Simulation summary

With r²SCAN, we obtain for the (001) face of MoReSi2 (P21) a surface energy γ of 2.49 J/m^2. Measurements on MoO2 (P21/c) find a volume of 10.96 Å³/atom (diffraction). With r2SCAN+U, we obtain for MoO2 (I4/m) an average volume per atom of 14.7 A^3/atom. In the lab, NaInO2 (R-3m) shows a band gap of 3.9 eV (rhombohedral delafossite, powder, diffuse reflectance spectroscopy). With HSE06, we obtain for NaInO2 (R-3m) a calculated band gap of 3.59 eV. Calculations on Fe2F5 (P-1) with r2SCAN+U yield a calculated band gap of 1.14 eV. With r2SCAN+U, we obtain for Cu3MoO6 (Ia-3) an average volume per atom of 10.8 A^3/atom. Calculations on MnTa2O6 (P42/mnm) with r2SCAN+U (remark: without LO-TO splitting) yield a top zone-centre optical mode of 882 cm^-1. Calculations on InSb2Se4Cl (C2/m) with r²SCAN yield a shear modulus of 13 GPa and an elastic modulus of 33 GPa. In experiments on MgCl2 (R-3m), the refractive index is 1.675 (at 589 nm). With PBE0, of the electrons alone, at long wavelengths, we obtain for MgCl2 (Fd-3m) an optical anisotropy Δn of 0.000 and a real part of the refractive index of 1.629. With G0W0 from r2SCAN (with r2SCAN's spin-orbit coupling added), we obtain for MgGeTeO6 (P312) a smallest direct bandgap in single-shot GW (G₀W₀) with spin–orbit effects of 2.94 eV and a calculated direct QP gap minus fundamental QP gap (G_0W_0, SOC included) of 0.00 eV. With HSE06, we obtain for MoSiN4 (P-6m2) a HSE06 hole complexity factor of 1.0, a smallest principal hole effective mass (HSE06) of 0.49 m_e, a HSE06 hole effective mass along the heaviest direction of 0.60 m_e, a smallest HSE06 direct gap between the top two valence bands near the band edge of 1.51 eV, an assured hole Fermi surface complexity factor (HSE06) of 0.9 and an assured hole DOS mass mdh calculated with the HSE06 hybrid functional of 0.50 m_e. With r²SCAN, we obtain for the (001) surface of scheelite-type RbTcO4 (I41/a) a surface energy γ of 0.17 J/m^2. With Boltzmann equation in the hybrid HSE06, with Ge's mass set to 118.7, we obtain for SnGeO4 (I41md) (temperature: 300, mass of: Ge, mass: 118.7) a wave-like tunneling fraction of κL at 300 K from the HSE06 Boltzmann transport equation with one element's atomic mass altered of 2.82 %, a Γ_4ph/Γ_total of heat-carrying modes (300 K, BTE, HSE06, modified mass for one element) of 6.0 %, a Λ50% of κL accumulation (300 K, BTE, HSE06, one element's mass changed) of 43.2 nm, an a-axis phonon thermal conductivity κph at T = 300 K from HSE06 Boltzmann transport with one element's mass artificially changed of 14.28 W/(m K), a κph,b (300 K, HSE06 BTE, modified mass for one atomic species) of 14.28 W/(m K) and a lattice thermal conductivity along the c axis at 300 K (BTE, HSE06) with the atomic mass of one element altered of 27.14 W/(m K). Calculations on Ag2SiAs2 (I-42d) with r²SCAN yield an average volume per atom of 20.6 A^3/atom. Calculations on K2BaPdV2O8 (P-1) with the Bethe-Salpeter equation (on r2SCAN's bands) yield a S1 exciton binding energy (BSE) of 1.831 eV, an energy of the first bright exciton relative to the lowest singlet exciton of 1217 meV, an energy difference ΔE between the first non-dark singlet state and the lowest singlet state of 1102 meV, a total oscillator strength per unit volume of the lowest-energy bright exciton of 0.29 per nm³, an oscillator strength f of the lowest-energy bright exciton, maximized over light polarization of 0.9 per nm³ and a singlet–triplet energy gap ΔEST of 419.9 meV. With Boltzmann equation in r2SCAN, we obtain for MgGa2GeN4 (Pmn21) (temperature: 300) an isotropic average of the lattice thermal conductivity tensor at 300 K (Boltzmann transport, r2SCAN meta-GGA) of 92.50 W/(m K), a r2SCAN phonon thermal conductivity κph in the direction of poorest heat conduction at 300 K of 89.0 W/(m K), a max-to-min anisotropy ratio of the phonon thermal conductivity at 300 K from r²SCAN BTE calculations of 1.08, a r2SCAN BTE mode-averaged phonon linewidth normalized by frequency at 300 K of 0.43 % and a coherence fraction κC/(κP + κC) at 300 K from r2SCAN BTE calculations of 0.17 %. Calculations on BeGeAs2 (I-42d) (bands: hse06, direction: fastest, kelvin: 300, field: 100, length: 50) with ensemble Monte Carlo (on r2SCAN's valleys corrected by HSE06) yield a MC-simulated electron mobility μn along the applied field of 660 cm²/Vs. Calculations on Sc11Nb3O24 (P1) with HSE06 yield a calculated minimum direct band gap of 4.84 eV. Calculations on NaMoOBr2F3 (C2/m) with rev-vdW-DF2 yield an average volume per atom of 19.7 A^3/atom. With r²SCAN, we obtain for the (10-12) face of Mn3Ni2Rh (P-3m1) a surface energy γ of 2.16 J/m^2. With r2SCAN+U, we obtain for ScMoO2 (C2/c) (remark: without scattering by spins) a r2SCAN+U phonon thermal conductivity in the a direction at 300 K from Boltzmann transport theory of 27.44 W/(m K), a b-axis κL at 300 K from the phonon BTE with r2SCAN+U of 20.27 W/(m K), a κL along c at 300 K (r2SCAN+U, phonon BTE) of 21.42 W/(m K), a lattice thermal conductivity along the most conductive direction at 300 K (BTE, r2SCAN+U) of 27.89 W/(m K) and a r2SCAN+U BTE mean phonon thermal conductivity at 300 K neglecting phonon-isotope scattering of 24.63 W/(m K). With HSE06, we obtain for orthorhombic perovskite NaMgH3 a calculated band gap of 4.53 eV. With r²SCAN, we obtain for CaAgO2 (Cmce) an average volume per atom of 13.4 A^3/atom. With r2SCAN, quasi-harmonic to first order, we obtain for γ-TiCu a r²SCAN orientation-averaged coefficient of linear thermal expansion at 300 K of 10.1 ×10⁻⁶ K⁻¹, a linear thermal expansivity α averaged from 300 K to 1000 K using the r2SCAN meta-GGA of 10.8 ×10⁻⁶ K⁻¹, a Grüneisen γ (300 K, r²SCAN) of 1.56 and a r2SCAN thermal pressure coefficient at 300 K of 4.30 MPa/K. With r²SCAN, we obtain for the (102) surface of Be2PoSe (I-42d) a surface energy γ of 0.39 J/m^2.